Simulation summary

According to DFT (r2SCAN), Rh₃In₃Ga (R3̄m) has an absorptive part of the interband relative permittivity at 0.5 eV of 96, an absorptive part of the interband relative permittivity at 0.75 eV of 78, an absorptive part of the interband relative permittivity at 1 eV of 25, an absorptive part of the interband relative permittivity at 1.25 eV of 18, an absorptive part of the interband relative permittivity at 1.5 eV of 18 and an absorptive part of the interband relative permittivity at 2 eV of 14. According to DFT (r2SCAN), Ba3V2N4 (Imma) has a Bader volume averaged over Ba sites of 33.7 Å³, a Bader volume averaged over V sites of 8.7 Å³ and a Bader volume averaged over N sites of 16.6 Å³. According to r²SCAN+U, Ag3UI2Br6 (C2/m) has a spacing between the uppermost valence band and the next one of like spin of 0.06 eV. According to DFT (r2SCAN), TiNbAlC (P6₃mc) has a modulus of rigidity of 125 GPa, a tensile modulus of 301 GPa, a Poisson's ratio ν of 0.20, a D_calc of 5.27 g/cm3, a bulk modulus of elasticity of 168 GPa and a universal elastic anisotropy (AU) of 0.04. In the lab, TiNbAlC (alloy, P63/mmc) shows a bulk modulus of 183 GPa (synchrotron XRD in diamond anvil cell). According to DFT (r2SCAN), Ca₂PdN (Cmcm) has a Bader volume averaged over Ca sites of 13.6 Å³, a Bader volume averaged over Pd sites of 28.5 Å³ and a Bader volume averaged over N sites of 20.0 Å³. According to r²SCAN+U, BaCo₃O₆ (C2/m) has a 44 component of the elastic stiffness tensor in Voigt notation of 23.3 GPa, a 55 component of the elastic stiffness tensor in Voigt notation of 31.1 GPa, a 66 component of the elastic stiffness tensor in Voigt notation of 99.1 GPa, a 15 component of the elastic stiffness tensor in Voigt notation of -12.3 GPa, a 25 component of the elastic stiffness tensor in Voigt notation of 12.4 GPa and a 35 component of the elastic stiffness tensor in Voigt notation of 2.5 GPa. According to DFT (r2SCAN), MnNi₃ (P6₃/mmc) has a Bader volume averaged over Mn sites of 10.2 Å³ and a Bader volume averaged over Ni sites of 11.6 Å³. According to DFT (r2SCAN), triiron boride (P4₂/n) has a shortest Fe–B bond length of 2.12 Å. According to DFT (r2SCAN), Hf3Cu (P4/mmm) has a Fermi-level DOS including spin-orbit effects of 0.68 per eV per atom and an atomisation energy per atom including spin-orbit effects of 5.57 eV atom⁻¹. According to DFT (r2SCAN), Ti₄MoIr₅ (P4/mmm) has a bare Drude plasma energy of 5.60 eV, a minimum principal-axis bare plasma energy ħω_p,min of 5.23 eV, a position of the lowest plasmon resonance of 12.84 eV, a solar absorptance of an opaque sample of 41 %, a daylight transmittance of a 10 nm film of 12 % and a hyperbolic bandwidth of 0.00 eV. At the DFT (r2SCAN) level, Cs2LaMg3F12 (R-3m) shows a shortest Mg–F bond length of 1.97 Å, a shortest La–F bond length of 2.38 Å and a shortest Cs–F bond length of 2.94 Å. According to r²SCAN+rVV10, RbCdIn2Cl5 (I4/mcm) has an E_hull of 44 meV/atom, a cohesive energy of 2.98 eV atom⁻¹ and a D_calc of 3.99 g/cm3.